zinc blende gallium antimonide, (111) plane strained biaxially by +1.2% / sX-LDA / theoretical band gap 0.20 eV; vs observed: unstrained GaSb (cubic, F-43m): band gap 0.7 eV (300 K)
Ru2Si [P-62m, No. 189] / HISS / theoretical band gap 0.00 eV
Na2LiInBr2Cl4 [P1, No. 1], +0.8% [100] uniaxial strain / r2SCAN+D3(BJ)-ATM / theoretical band gap 3.92 eV
HgZn2Te3 [Imm2] / CAM-B3LYP / theoretical band gap 3.61 eV
Ca3SrO4 [Cmmm, No. 65] / optPBE-vdW / theoretical band gap 3.51 eV
Ga3NSb2 [I-4m2] / hybrid DFT (HSE06) / theoretical band gap 0.00 eV
Rb2ZrBr6 [Fm-3m, No. 225] / hybrid DFT (HSE06) / theoretical band gap 3.95 eV
CsAlS2 [C2/c, No. 15] / DD-r2SCANH+SOC / theoretical band gap 5.89 eV
Sn2TeSe2S4 [C2, No. 5] / HSE06+D3(BJ) / theoretical band gap 0.87 eV
SrSiP [P4/nmm, No. 129] / hybrid DFT (HSE06) / theoretical band gap 0.00 eV
LiCaP [P6_3/mmc, No. 194] / DFT (LDA) / theoretical band gap 0.88 eV
MgB2GeN4 [I-42m, No. 121], +2.4% [100] uniaxial strain / GW (G0W0@HSE06) / theoretical band gap 4.76 eV
Hg7SeTe6 [R3m, No. 160] / hybrid DFT (HSE06) / theoretical band gap 0.00 eV
VW2C2N [Amm2], on the lattice of NbW2C2N / LAK / theoretical band gap 0.00 eV
LaAgCdSb2 [P3m1, No. 156] / hybrid DFT (HSE06) / theoretical band gap 0.55 eV
CuAu [P-3m1, No. 164] / WC / theoretical band gap 0.00 eV
GaAl7N4As4 [R3m, No. 160], lattice parameters set to GaAl7N4P4 values / hybrid DFT (HSE06) / theoretical band gap 0.00 eV
Y2Ag2Te [P-6m2], on the lattice of Y2Cu2Te / DFT (LDA) / theoretical band gap 0.00 eV
NaZnSeH [R-3m, No. 166], (11-20) plane strained biaxially by -1.5% / M06-SX / theoretical band gap 3.67 eV
HfW2MoSi4 [Pm] / DFT (r2SCAN) / theoretical band gap 0.00 eV
BeZn3Te4 [P3m1, No. 156] / r2SCANh / theoretical band gap 2.66 eV
CaCd2As2 [P-3m1] / DFT (LDA) / theoretical band gap 0.29 eV
Mg2SCl2 [R-3m, No. 166] / r2SCAN+D4 / theoretical band gap 4.76 eV
reidite (zirconium silicate) [I4_1/a, No. 88] / MS-PBEl / theoretical band gap 4.59 eV; vs observed: ZrSiO4 (body-centred tetragonal, I41/amd): band gap 6.5 eV (approximate experimental value)
Pd2InF8 [C2/m, No. 12], +0.5% [010] uniaxial strain / HISS / theoretical band gap 0.00 eV
Na2SrPbCl6 [R3, No. 146], [11-20]–[1-100] shear strain: +2.25% / TASK / theoretical band gap 6.04 eV
Mo4Si2CN [P-3m1, No. 164], lattice parameters set to Ti4Si2CN values / hybrid DFT (HSE06) / theoretical band gap 0.00 eV
beta-PbO [Pbcm] / HSE12 / theoretical band gap 3.24 eV; vs observed: band gap 2.5 eV (orthorhombic beta)
Ba4PbO5 [I4, No. 79], +3% biaxial strain parallel to (001), zero out-of-plane strain / hybrid DFT (HSE06) / theoretical band gap 3.60 eV
Ga2CS [I-42d, No. 122], (100) plane strained biaxially by -2.4% / hybrid DFT (HSE06) / theoretical band gap 2.33 eV
TiCu3 [P4/mmm, No. 123] / hybrid DFT (HSE06) / theoretical band gap 0.00 eV
VAgSi2 [P4/mmm] / r2SCAN+D3(BJ)-ATM / theoretical band gap 0.00 eV